Calculated properties

crystal	space group	system	method	remark	result	experimental value
Cl3FeRb	P63/mmc	+2% biaxial strain in the (0001) plane, other dimensions held	LDA	-	density of electronic states g(E) within roughly 0.2 eV on either side of the Fermi level 1.163 states/eV per atom; spin polarization around the Fermi energy -100 %; maximum spin magnetic moment on a single atom 3.420 μ_B	unstrained Cl3FeRb (P63/mmc): ordered moment = 2 μB (for Fe, 1.6 K, neutron powder diffraction)
Si3Sn	R-3m	-	LDA	-	elastic constant C44 42.52 GPa; Poisson's ratio (Voigt–Reuss–Hill average) 0.251; empirically estimated Vickers hardness 7.083 GPa; aggregate compressional wave velocity VP 6.169 km s⁻¹; transverse sound velocity vt of the polycrystalline aggregate 3.555 km s⁻¹; Debye characteristic temperature from elastic data 415.0 K	-
Au4OS	P-43m	-	PBEsol+D3(BJ)	-	volume 19.6 Å^3/atom	-
B2 PdMn	Pm-3m	-	PBEsol	doubtful	density of electronic states g(E) within roughly 0.4 eV on either side of the Fermi level 0.593 states/eV per atom	-
Mo2S3Se5W2	Pm	+2.4% biaxial strain in the (001) plane	PBE+D3(BJ)	-	lattice parameter a 5.723 angstrom; b-axis lattice constant 3.309 angstrom; length of lattice vector c 12.46 angstrom; density ρ 7.396 g/cc; mean nearest-neighbour distance 2.472 angstrom; minimum first-shell distance around W 2.413 angstrom	-
Co6Fe5NiPt2	P4mm	-	r²SCAN	-	magnetization M 1.92 Bohr magnetons per atom	-
BiSbSe3	-	sheet, +2% biaxial strain in its plane	PET-MAD-S 1.6 (machine-learned potential)	-	lowest zone-center optical phonon frequency (negative if imaginary) 39.20 cm-1	-
MoO12W3	P4	-	r²SCAN	doubtful	harmonic average of the effective mass of holes over crystal directions 1.771 m_e	-
orthorhombic La2O7Ti2	Cmc21	-	WC	-	electron band mass 1.38 m_e	-
stishovite (O2Si)	-	at 4 GPa	rigid-ion Morse (force field)	-	volume 8.2 Å^3/atom	O2Si (P42/mnm) at ambient pressure: volume = 7.79 Å³/atom (diffraction)
alpha-NaS	P-62m	-	PBEsol	-	lattice parameter a 7.589 angstrom; length of lattice vector c 5.268 angstrom; density ρ 2.087 g/cc; mean nearest-neighbour distance 2.501 angstrom; minimum first-shell distance around Na 2.829 angstrom; maximum first-shell bond length around sodium 2.906 angstrom	a = 7.629, c = 5.394 Å (X-ray rotation and powder photographs), density = 2.01 g/cm³ (α, Na2O2 type)
Ba2LaTaO6	R-3	+3% biaxial strain in the (0001) plane	PW91	doubtful	harmonic average of the effective mass of holes over crystal directions 2.648 m_e	-
CoNiPt2	P3m1	-1.5% biaxial strain in the (0001) plane	PBEsol	-	relative change in the (0001) interplanar spacing 1.291 %	-
Fe6PtNi5	P4/mmm	-1.6% uniaxial strain along [110]	PET-OMat-S (machine-learned potential)	-	volume 11.5 Å^3/atom	-
rutile O2Pt	-	-	r²SCAN	-	density of electronic states g(E) within roughly 0.2 eV on either side of the Fermi level 0.337 states/eV per atom	-
GaN8ScY6	C2/m	-	RPBE	-	electron band mass 0.21 m_e	-
P3Sr4	I-43d	-	PET-OMat-S (machine-learned potential)	-	volume 28.7 Å^3/atom	-
SrCaSn2O6	Fm-3m	at 5 GPa	HSE06@PBE	-	calculated direct band gap 3.715 eV	-
CdMg2Te5Zn2	Imm2	-	r2SCAN+D3(BJ)-ATM	-	formation enthalpy -0.73 eV atom⁻¹	-
LaO3Y	P3m1	+3% uniaxial strain along [11-20]	PET-OMAD-S+D3(BJ) (machine-learned potential)	doubtful: it relaxed to a cell whose proportions differ from the given one's by over 8%	volume 14.8 Å^3/atom	-
In2Ge2O7	Fd-3m	-	PET-OMat-S (machine-learned potential)	-	volume 11.0 Å^3/atom	In2Ge2O7 (C2/m): volume = 12.73 Å³/atom (300 K, diffraction)
LuO8SbV2	I-4m2	-	r²SCAN	-	magnetization M 0.00 Bohr magnetons per atom	-
MoN3W2	Imm2	+2.4% biaxial strain in the (001) plane	PBEsol	-	density of electronic states g(E) within roughly 0.4 eV on either side of the Fermi level 0.555 states/eV per atom; ΔE vs. the undeformed cell 27.06 meV per atom; average in-plane stress (tensile positive) 17.47 GPa	-
rhombohedral I3Sb	-	-	r2SCAN+D3(BJ)	-	harmonic average of the effective mass of holes over crystal directions 2.178 m_e	-
GaSeTeTl	Amm2	-	r²SCAN	doubtful: it includes the strain energy of another functional's geometry	energy relative to the Ima2 ordering -2.181 meV per atom	-
Cu	Fm-3m	-	LDA	-	density ρ 9.700 g/cc; mean nearest-neighbour distance 2.487 angstrom; lattice parameter a 3.517 angstrom; mean bond length between the Cu site and its 12 nearest neighbours 2.487 angstrom	density = 8960 kg/m³ (at STP), a = 3.616 Å (fcc)
Fe	Fm-3m	-	PBE	doubtful	magnetization M 1.03 Bohr magnetons per atom	Fe (Im-3m): saturation moment per atom = 2.22 μB (from saturation magnetisation)
H3InO3	P21/c	-	PBE+D3(BJ)	-	calculated bandgap 3.01 eV	H3InO3 (Im-3): band gap = 5.15 eV
MgTiO3	R3m	-	WC	-	calculated bandgap 2.29 eV	MgTiO3 (geikielite, R-3): band gap = 3.7 eV
CdMg5Te6	C2	-1% uniaxial strain along [010]	LDA	-	volume 25.6 Å^3/atom	-
SSe5Sn6	C2/m	-	PET-OMat-S (machine-learned potential)	-	lowest zone-center optical phonon frequency (negative if imaginary) -49.39 cm-1	-
Cu2MgO4Ti	C2/m	+2% biaxial strain in the (100) plane	PBE	-	ΔE vs. the undeformed cell 5.384 meV per atom; average in-plane stress (tensile positive) 3.853 GPa	-